Q: What does r2SCAN meta-GGA give for ZrSiC2 [R3m] (remark: without LO-TO splitting)?
A: The maximum zone-center phonon frequency (no LO-TO splitting) is 776 cm⁻¹.

Q: What does rVV10 give for PdZrS4 [#10] (remark: without LO-TO splitting)?
A: The maximum zone-center phonon frequency (no LO-TO splitting) is 321 cm⁻¹.

Task: estimate the RPBE result for alpha-germanium monotelluride (remark: without LO-TO splitting).
Answer: maximum zone-center phonon frequency (no LO-TO splitting) 148 cm⁻¹
In experiments on it, the highest zone-centre phonon is 127 cm⁻¹ (rhombohedral ferroelectric, Raman scattering).

Q: What does DFT (PBEsol) give for Os [P63/mmc] (+3% biaxial strain in the (11-20) plane) (remark: without LO-TO splitting)?
A: The maximum zone-center phonon frequency (no LO-TO splitting) is 178 cm⁻¹.

Task: estimate the PET-OMat-S (machine-learned potential) result for ZrFePd [Imma] (remark: without LO-TO splitting).
Answer: maximum zone-center phonon frequency (no LO-TO splitting) 304 cm⁻¹

Q: What does DFT-LDA give for WC-type vanadium mononitride (+3% strain along the [1-100] axis, no transverse cell relaxation) (remark: without LO-TO splitting)?
A: The maximum zone-center phonon frequency (no LO-TO splitting) is 603 cm⁻¹.

Q: What does DFT (PBE) give for TiAl3 (titanium trialuminide) [#123] (remark: without LO-TO splitting)?
A: The maximum zone-center phonon frequency (no LO-TO splitting) is 277 cm⁻¹.

Task: estimate the DFT (PBE) result for CaSrNCl [#160] (+3.6% (0001) biaxial strain) (remark: without LO-TO splitting).
Answer: maximum zone-center phonon frequency (no LO-TO splitting) 364 cm⁻¹

Q: What does PET-OMat-S (machine-learned potential) give for Al2In4P3As3 [#8] (remark: without LO-TO splitting)?
A: The maximum zone-center phonon frequency (no LO-TO splitting) is 371 cm⁻¹.

Q: What does DFT (PBEsol) give for PdC6 [#191] (remark: without LO-TO splitting)?
A: The maximum zone-center phonon frequency (no LO-TO splitting) is 1514 cm⁻¹.

Task: estimate the MACE-MPA-0 (machine-learned potential) result for Pb3O2Se [#139] (remark: without LO-TO splitting).
Answer: maximum zone-center phonon frequency (no LO-TO splitting) 264 cm⁻¹

Task: estimate the PET-OMat-S (machine-learned potential) result for a 2D form of SnTiSe4 (under an in-plane biaxial strain of +1.5%) (remark: without LO-TO splitting).
Answer: maximum zone-center phonon frequency (no LO-TO splitting) 259 cm⁻¹

Q: What does SevenNet-l3i5 (machine-learned potential) give for Li2TaNbO6 [Fm-3m] (remark: without LO-TO splitting)?
A: The maximum zone-center phonon frequency (no LO-TO splitting) is 948 cm⁻¹.

Task: estimate the SevenNet-l3i5 (machine-learned potential) result for AgInTe2 (silver indium telluride) [#166] (remark: without LO-TO splitting).
Answer: maximum zone-center phonon frequency (no LO-TO splitting) 119 cm⁻¹
When AgInTe2 (I-42d) is measured, the highest zone-centre phonon is 168 cm⁻¹ (far-infrared reflectivity).

Task: estimate the GFN1-xTB (tight binding) result for a 2D form of ZrSe2 (zirconium diselenide) (remark: without LO-TO splitting).
Answer: maximum zone-center phonon frequency (no LO-TO splitting) 208 cm⁻¹

Task: estimate the SevenNet-l3i5+D3(BJ) (machine-learned potential) result for Al2ScYO6 [#121] (remark: without LO-TO splitting).
Answer: maximum zone-center phonon frequency (no LO-TO splitting) 782 cm⁻¹